| Crystal | Symmetry | System | Method | Remark | Result | experimental value |
|---|---|---|---|---|---|---|
| HfPd2Si | P63/mmc, hexagonal | fixed HfPd2Al cell | LAK | - | near-Fermi-level density of states (DOS, window half-width ≈ 0.2 eV) 0.624 states/eV per atom | - |
| B2PN | P-4m2 | - | TM | - | cell volume per atom 8.6 Å^3/atom | - |
| Hf2ZrTe3S2Se | Cm, monoclinic | - | HSE06+D3(BJ) | - | near-Fermi-level density of states (DOS, window half-width ≈ 0.4 eV) 0.132 states/eV per atom; mixing energy relative to Hf2ZrS5Se and Hf2ZrTe5Se in the Cm structure 20.76 meV atom⁻¹ | - |
| ordered ScAl0.5In0.5 | Fm-3m, cubic | fixed Sc2ZnIn cell | HSE06 | without LO-TO splitting | maximum zone-center phonon frequency (no LO-TO splitting) 251 cm^-1 | - |
| NaAu3TiS4 | P-43m, cubic | - | PBEsol | - | bulk elastic modulus 52 GPa | - |
| SrPtO3 | P63mc, hexagonal | - | PBEsol | - | electron effective mass 2.06 m_e | - |
| TiRhAs | F-43m | -1% uniaxial strain along [111] | evGW@r²SCAN | - | calculated minimum direct band gap 1.902 eV | - |
| LaMnGe | P4/nmm, tetragonal | - | HSE06 | - | near-Fermi-level density of states (DOS, window half-width ≈ 0.2 eV) 0.278 states/eV per atom; spin polarization near the Fermi level -77.06 %; largest on-site spin moment 4.428 Bohr magnetons | ordered moment = 2.41 μB (for Mn, 280 K, neutron powder diffraction) |
| CsRbHOI | Cm, monoclinic | - | LDA | doubtful: the cells may differ in a second way, such as a distortion that only some of them made, so their differences needn't come from the stated change | calculated minimum direct band gap 2.983 eV | - |
| Mg3Pd6AgAu2 | C2/m, monoclinic | - | PET-OMAD-S (machine-learned potential) | - | VRH shear modulus G 52.18 GPa; Young's modulus E in the Hill approximation 138.8 GPa; max. Γ phonon freq. (computed cell) 254.7 cm^-1; mixing energy relative to MgPd2Ag and MgPd2Au in the P4/mmm structure -0.772 meV atom⁻¹; ν (Hill average) 0.330; polycrystalline longitudinal sound velocity 4.346 km s⁻¹ | - |
| ordered CdBr1.5Cl1.5 | C2, monoclinic | at a pressure of 0.5 GPa | PBEsol | - | calculated minimum direct band gap 2.511 eV | - |
| ordered Mg0.25Zn0.75Se0.5Te0.5 | C2, monoclinic | - | PBEsol | - | mean high-frequency relative permittivity 7.458; direction-averaged n(0) 2.731 | - |
| ScAu4 | C2/m, monoclinic | - | r2SCAN | - | cell volume per atom 17.7 Å^3/atom | - |
| Sr2AsBr | C2/m, monoclinic | - | r2SCAN | - | max. Γ phonon freq. (computed cell) 169.0 cm^-1 | - |
| Ba3SrAsBiO | Imm2 | - | r²SCAN+D3(BJ)-ATM | - | electron effective mass 0.23 m_e | - |
| ordered Si0.5Sn0.5 | R-3m, rhombohedral | uniaxial strain ε = -0.5% along [0001] | LDA | - | near-Fermi-level density of states (DOS, window half-width ≈ 0.2 eV) 0.224 states/eV per atom; ⟨v_F⟩ 4.550 10⁵ m/s | - |
| YNiCuZn | R3m, rhombohedral | - | PET-OMat-S (machine-learned potential) | - | lowest optical-branch frequency at the BZ center (negative for an imaginary mode) 93.39 cm^-1 | - |
| CdPb3S3Se | Pmmm, orthorhombic | - | GW (G0W0 from HSE06) | - | calculated VBM–CBM gap 0.83 eV | - |
| chalcopyrite copper gallium telluride | I-42d, tetragonal | uniaxial strain ε = -3% along [110] | PBEsol+D3(BJ) | - | strain energy E_s 5.802 meV atom⁻¹; longitudinal stress in uniaxial tension (+) or compression (−) -2.393 GPa | - |
| MoCo3Si4 | R3, rhombohedral | - | PBEsol | without LO-TO splitting | maximum zone-center phonon frequency (no LO-TO splitting) 452 cm^-1 | - |
| Ti2In2N | R-3m, rhombohedral | - | TM | - | ΔH_f -0.90 eV atom⁻¹ | - |
| CaZnGa2Si | Imm2, orthorhombic | - | PET-OMat-S (machine-learned potential) | without LO-TO splitting | maximum zone-center phonon frequency (no LO-TO splitting) 332 cm^-1 | - |
| 27R-silicon carbide | - | - | HSE06 | - | calculated minimum direct band gap 4.210 eV | SiC (3C, F-43m): smallest direct gap = 6.0 eV (298 K) |
| SnPtO4 | I41md, tetragonal | - | HSE06 | - | calculated VBM–CBM gap 2.67 eV | - |
| Pb3Si2Ge | Cm, monoclinic | - | PBEsol | - | near-Fermi-level density of states (DOS, window half-width ≈ 0.4 eV) 0.138 states/eV per atom; max. Γ phonon freq. (computed cell) 354.4 cm^-1 | - |
| In2BNAs2 | Cm, monoclinic | fixed In2BNP2 cell | PBEsol | without LO-TO splitting | maximum zone-center phonon frequency (no LO-TO splitting) 1021 cm^-1 | - |
| CsMgAgO2 | Cmme | - | PBEsol | - | lowest optical-branch frequency at the BZ center (negative for an imaginary mode) -28.54 cm^-1; mean high-frequency relative permittivity 4.261; direction-averaged n(0) 2.064 | - |
| ordered AlSi0.5Ge0.5Te3 | Cm, monoclinic | - | r²SCAN+rVV10 | - | ρ 5.169 g cm⁻³; avg. NN distance r_NN 2.557 Å; a 6.890 Å; unit cell dimension b 11.94 Å; lattice constant c 7.537 Å; cell angle beta (conventional cell) 107.6 deg | - |
| Nb5V3Au4 | P1, triclinic | - | OFR2 | doubtful: it includes the strain energy of another functional's geometry | mixing energy relative to V2Au and Nb2Au in the C2/m structure 17.75 meV atom⁻¹ | - |
| YHfZr2 | P4/mmm, tetragonal | - | r2SCAN | - | ΔH_f 0.18 eV atom⁻¹ | - |
| Zr3NbO8 | P-43m, cubic | - | PBEsol | - | calculated VBM–CBM gap 0.00 eV | - |
| Mg2Y | I4/mmm, tetragonal | - | MACE-MPA-0 (machine-learned potential) | - | ΔH_f -0.06 eV atom⁻¹ | Mg2Y (P63/mmc): formation enthalpy = -42.61 kJ/mol (calorimetry) |